Simulation summary

SnSiGe2 (P3m1), (11-20) surface, 6.2 Å film, hydrogen-capped; DFT-r2SCAN; E_vac − E_VBM 5.17 eV
Ba₂TiSnO₆ (Fm-3m, #225); GLLB-SC; calculated bandgap 5.41 eV
HfTi₃N₄ (Pmmm, #47), P(N) defect (site 2 of 3), 12.5% P doping; DFT-PBEsol; density of states N(E) averaged over approximately EF ± 0.4 eV 0.414 states/eV per atom
GaTe (R3m, #160); PBE+D3(BJ); volume per atom 29.8 A^3/atom [lab value: GaTe (C2/m): volume 29.94 Å³/atom (diffraction)]